Computed values

Calculations on CPb₃ in P4̄m2 with PET-OMat-S (machine-learned potential) yield a stiffness matrix element C11 of 73.38 GPa, a stiffness matrix element C12 of 17.45 GPa, a stiffness matrix element C13 of 31.85 GPa, a stiffness matrix element C33 of 90.88 GPa and a stiffness matrix element C44 of -3.46 GPa.

With GW (G0W0 from PBE), we obtain for Cd₂SeTe in P4̄m2 a theoretical energy gap of 1.11 eV.

With LDA, we obtain for Al₇Ga₂P₃As₆ in Cm (uniaxial [100] strain of -1.5%) a hole effective mass (harmonic mean over directions) of 0.231 m₀.

With LDA, we obtain for Cd₄Te₃Se in P4̄3m ((111) biaxial strain, ε = +3%) a lowest zone-centre optic mode frequency (negative when imaginary) of 39.39 cm^-1.

Calculations on HoFe2Ni2Si2 in Pnnm with GGA-PBE yield an atomic volume of 13.5 A^3/atom.

With PET-MAD-S 1.6+D3(BJ) (machine-learned potential), we obtain for gray selenium (Se) (remark: doubtful: it relaxed to a cell whose proportions differ from the given one's by over 8%; without LO-TO splitting) a highest optical phonon frequency at Γ of 219 cm^-1. As measured, Se (P3221) has a highest zone-centre phonon of 29.5 meV (trigonal, A1 mode, Raman).

With r²SCAN, we obtain for zirconium tantalum tungsten silicide (ZrTaWSi₆) in P2 a mean W-site bond distance (CN = 10) of 2.701 Å.

Calculations on barium calcium zirconium oxide (BaCaZr₂O₆) in P4/mmm with r²SCAN yield an electron band mass of 0.52 m₀.

With GGA-PBEsol, we obtain for lithium silver indium telluride (LiAgIn₂Te₄) in I4̄ a hole effective mass (harmonic mean over directions) of 0.229 m₀.

With GGA-PBE, we obtain for manganese platinum oxide (MnPt₃O₈) in C2/m a formation energy from the elements of -0.79 eV/atom.

Calculations on indium gallium aluminum arsenide (In₃Ga₄AlAs₈) in Pm with PET-OMat-S (machine-learned potential) yield a G_VRH of 32.10 GPa, an E_VRH of 80.61 GPa, a ν (Hill average) of 0.256, a Vickers hardness predicted by an empirical model of 4.848 GPa, a polycrystalline longitudinal elastic wave velocity vl of 4.416 km/s and a vt (polycrystal) of 2.531 km/s.

Calculations on Ni2In3 in C2/m (at 0.5 GPa) with GGA-PBEsol yield an average DOS within approximately ±0.2 eV of the Fermi level of 0.515 states/eV per atom.

Calculations on silver nickel chromium oxide (AgNiCrO₄) in P2₁/m with PBE+U yield an a of 5.312 Å, a lattice parameter b of 6.630 Å, a unit cell dimension c of 5.341 Å and a lattice parameter β (conventional cell) of 116.4 deg.

With GGA-PBE, we obtain for Al3PAs2 in Imm2 (remark: doubtful) an electron band mass of 0.32 m₀.

With GGA-PBEsol, we obtain for tin phosphide (Sn₃P₄) in P6₃/m a theoretical energy gap of 0.00 eV.

Calculations on Ga₄Al₂N₃P₃ in P3m1 with SevenNet-l3i5 (machine-learned potential) yield an atomic volume of 15.8 A^3/atom.

With GGA-PBEsol, we obtain for intermetallic TiNbCo₄ in F4̄3m (+3.6% (111) biaxial strain, out-of-plane dimension fixed) (remark: doubtful) an elastic strain energy of 46.55 meV per atom.

With MACE-MPA-0 (machine-learned potential), we obtain for O3-type NaCrS₂ in R3̄m ((0001) biaxial strain, ε = -2%) a lowest zone-centre optic mode frequency (negative when imaginary) of 140.4 cm^-1.

Calculations on beta-Si₃N₄ (uniaxial [11̄00] strain of -2.4%) with GFN1-xTB (tight binding) yield an atomic volume of 11.2 A^3/atom. Measurements on unstrained Si3N4 (P63/m) find a volume of 10.40 Å³/atom (295 K, diffraction).

With GGA-PBE, we obtain for InBBi₂ in R3m an atomic volume of 28.0 A^3/atom.

Calculations on GaBAsSb in Pmm2 with RPBE (remark: doubtful) yield an average DOS within approximately ±0.2 eV of the Fermi level of 0.049 states/eV per atom.

Calculations on chromium tungsten aluminum nitride (Cr₂WAlN₄) in P3m1 with MACE-MPA-0 (machine-learned potential) yield a K0 of 255 GPa.

With GFN1-xTB (tight binding), we obtain for fcc Ir in Fm-3m a K0 of 213 GPa. Measurements on it find a bulk modulus of 355 GPa.

Calculations on an atomically thin sheet of BAs with HSE06 yield an ionization energy of 5.18 eV.

With GGA-PBEsol, we obtain for Cd₃SSe₂ in P3̄m1 a G_VRH of 32.17 GPa, an E_VRH of 84.46 GPa, a stiffness matrix element C11 of 114.8 GPa, a stiffness matrix element C12 of 54.05 GPa, a stiffness matrix element C13 of 56.75 GPa and a stiffness matrix element C33 of 112.3 GPa.

Calculations on hafnium zirconium oxide (HfZr₃O₈) in P4̄m2 with GGA-PBE (remark: doubtful) yield a hole effective mass (harmonic mean over directions) of 1.602 m₀.

With r²SCAN+rVV10, we obtain for ScGeSbTe4 in R3m (-2% biaxial strain in the (0001) plane) (remark: doubtful) an average DOS within approximately ±0.2 eV of the Fermi level of 0.070 states/eV per atom.

With GGA-PBEsol, we obtain for an atomically thin sheet of lead oxide (PbO) (in-plane strain: +0.5%, biaxial) a hole effective mass (harmonic mean over directions) of 1.415 m₀, an elastic strain energy of 0.081 meV per atom and a mean in-plane 2D stress (positive = tensile) of 0.274 N/m.

Calculations on magnesium cadmium zinc sulfide (MgCdZn₂S₄) in P3m1 ((0001) biaxial strain, ε = -1.5%) with r²SCAN yield an ε⊥ (normal to the (0001) plane) of 1.085 %.

With GGA-PBEsol, we obtain for gallium aluminum nitride (Ga₂AlN₃) in I4̄m2 (remark: without LO-TO splitting) a highest optical phonon frequency at Γ of 733 cm^-1.

Calculations on Ga₂AsSb in R3m (uniaxial [0001] strain of +1.5%) with CHGNet 0.3.0 (machine-learned potential) yield an elastic strain energy of 0.567 meV per atom and a uniaxial stress (tension positive) of 0.450 GPa.

Calculations on Ag3Cu3Bi2 in Pmm2 (-3% biaxial strain in the (001) plane) with GGA-PBE yield an atomic volume of 18.9 A^3/atom.